Simulation summary

Calculations on ordered In₀.₈Ga₀.₂As in Imm2 with DFT-PBE yield a frequency of the lowest Γ-point optical mode (negative values denote imaginary frequencies) of 44.58 cm^-1.
With DFT-PBEsol, we obtain for the (100) surface of C54 TiGe2 in Fddd (6.2 Å film) an average nearest-neighbor distance of 2.542 Å, a slab thickness between the outermost nuclei of 5.047 Å and a min. internuclear distance of 2.506 Å.
Calculations on a neutral iron-on-cobalt antisite in Co₃Fe in Pm3̄m (32-atom cell, Co-rich) with DFT-PBEsol yield a formation enthalpy of 0.05 eV.
With DFT-r2SCAN, we obtain for a NiCu₃(110) slab in Pmmm (6.2 Å film) (remark: doubtful: it includes the strain energy of another functional's geometry) a surface energy σ of 1.70 J/m2.
In the lab, BPS4 (alloy, Ibam) shows a band gap of 3.3 eV (UV-vis-NIR spectroscopy). Calculations on BPS₄ in I4̄ with PBE0@PBE yield a calculated min. direct gap of 4.217 eV.
With AM05, we obtain for substitutional gold (site 1 of 2) in Ag in R3̄m (8.33% Au) a near-Fermi-level density of states (DOS, window half-width ≈ 0.4 eV) of 0.278 states/eV per atom.
Calculations on ScSi₂NbO₈ in I4̄m2 with DFT (LDA) yield a calculated energy band gap of 3.09 eV.
With DFT (LDA), we obtain for a neutral missing carbon atom (site 4 of 6) in NbSiC₂ in P3m1 (48-atom cell, from the pure elements) (remark: doubtful: it includes the strain energy of another functional's geometry) a formation enthalpy of 0.27 eV.
Calculations on substitutional arsenic on the silicon site in ordered Si₀.₅Ge₀.₅ in Iba2 (25% As) with DFT-PBEsol yield a near-Fermi-level density of states (DOS, window half-width ≈ 0.4 eV) of 0.301 states/eV per atom.
Calculations on C substituting for N in willemite-II Si3N4 in I-43d (1 in 16) with MS2 yield a total spin magnetic moment of the cell of 1 Bohr magnetons and a max. atomic spin moment ms of 0.358 Bohr magnetons.
Calculations on a neutral Cr vacancy in CrB in Cmcm (24-atom cell) with DFT (LDA) yield a near-Fermi-level density of states (DOS, window half-width ≈ 0.4 eV) of 0.634 states/eV per atom.
Calculations on ordered WReS₂Te₀.₅Se₁.₅ in Pm with PBE+D3(BJ) yield a near-Fermi-level density of states (DOS, window half-width ≈ 0.4 eV) of 0.393 states/eV per atom.
Calculations on WSiC₂ in R3m with DFT-PBE yield a near-Fermi-level density of states (DOS, window half-width ≈ 0.2 eV) of 0.402 states/eV per atom, an average electron speed at the Fermi level of 3.349 10⁵ m/s, a G_Hill of 115.5 GPa, a polycrystalline Young's modulus (Hill) of 294.9 GPa, an elastic stiffness constant C11 of 415.8 GPa and an elastic stiffness constant C12 of 127.0 GPa.
With DFT-PBE, we obtain for HfZrO4 in Pc an average distance between Zr and its 7 nearest neighbours of 2.170 Å.
With DFT (LDA), we obtain for substitutional tin on the niobium site in Ta₂NbC₃ in P3̄m1 (1 in 4) a near-Fermi-level density of states (DOS, window half-width ≈ 0.4 eV) of 0.342 states/eV per atom.
Calculations on Au₃CuSn₄ in C2/m with DFT-PBE yield a cell parameter a of 13.31 Å, a cell parameter along the b axis of 4.388 Å, a unit-cell edge length c of 7.542 Å, a calculated density of 10.32 g/cm3, an average nearest-neighbor distance of 2.764 Å and a lattice angle β of the conventional cell of 124.4 deg.
Calculations on ordered InAl₀.₅Ga₀.₅S₃ in R3 with DFT-PBE yield a hole eff. mass (directional harmonic avg.) of 0.685 m₀, a G_Hill of 28.16 GPa, a polycrystalline Young's modulus (Hill) of 75.55 GPa, a highest phonon frequency at q = 0 for the cell used in the calculation of 343.2 cm^-1, a ΔH_mix relative to InGaS₃ (R32) and InAlS₃ (R32) of -0.855 meV/atom and a Poisson's ratio (Hill) of 0.341.
With PBE+D3(BJ), we obtain for an ultrathin sheet of In₂PBr in Pmn2₁ (1 layer) a cleavage energy Ecl of 0.21 J/m2.
As measured, bulk AlAs (F-43m) has a band gap of 2.16 eV (approximate). Calculations on a cubic AlAs(110) slab (8.1 Å film) with DFT-PBEsol yield a calculated energy band gap of 1.12 eV.
Calculations on a MoSi₂C₃(010) slab in Imm2 (9.6 Å film) with DFT-PBE (remark: doubtful: it includes the strain energy of another functional's geometry) yield a surface energy σ of 1.58 J/m2.
Calculations on ordered Sr₁.₅Ca₀.₅HfSnO₆ in P4̄ with MACE-MPA-0 (machine-learned potential) yield a highest phonon frequency at q = 0 for the cell used in the calculation of 754.3 cm^-1.
With DFT-PBE, we obtain for ordered In₀.₅Al₀.₃₇₅Ga₀.₁₂₅P₀.₇₅As₀.₂₅ in Pm an average distance between Ga and its 4 nearest neighbours of 2.451 Å and an average distance between Al and its 4 nearest neighbours of 2.442 Å.
With SevenNet-l3i5 (machine-learned potential), we obtain for Fe₅CuPd₂N₂ in I4/mmm a ΔHf of -0.14 eV per atom.
Calculations on a sheet of MnFeCl4 in C2/m (2 layers) with rVV10 yield an average nearest-neighbor distance of 2.509 Å, a vertical distance between the top and bottom atoms of 8.621 Å and a mean interlayer spacing ⟨d⟩ of 5.809 Å.